First-principles data

When Li2TaSbO6 (R3) (+0.5% biaxial strain in the (0001) plane) is calculated with DFT (LDA), the calculated direct gap E_g,dir is 3.593 eV.

When AgCdVO4 (Pnma) (-3.6% uniaxial strain along [001], other dimensions held) is calculated with PBE+U, the calculated direct gap E_g,dir is 2.014 eV.

We ran DFT (r2SCAN) on GaAlAsSb (P3m1, no. 156) (in the GaAlPSb lattice) and found that its calculated direct gap E_g,dir is 0.922 eV.

We ran DFT (r2SCAN) on ordered In0.2Al0.8Sb (R3m, no. 160) (P = 3 GPa) and found that its calculated direct gap E_g,dir is 1.301 eV.

We ran GW (G₀W₀@PBE) on 4H-SiC (P63mc, no. 186) ((0001) plane strained biaxially by +1.5%, remaining dimensions unchanged) and found that its calculated direct gap E_g,dir is 4.276 eV. When unstrained SiC (3C, F-43m) is measured, the smallest direct gap is 6.0 eV (298 K).

When BaHfN2 (R3m, no. 160) (+1.2% (0001) biaxial strain) is calculated with HSE06@PBE, the calculated direct gap E_g,dir is 3.319 eV. Experimentally, unstrained BaHfN2 (P4/nmm) has a smallest direct gap of 2.18 eV (298 K, diffuse reflectance).

We ran DFT (PBEsol) on GeSi2N4 (Pm, no. 6) (P = 10 GPa) and found that its calculated direct gap E_g,dir is 4.147 eV.

We ran DFT (LDA) on Mg4NSbBr2 (I-4m2, no. 119) (in the Mg4NSbCl2 lattice) and found that its calculated direct gap E_g,dir is 0.439 eV.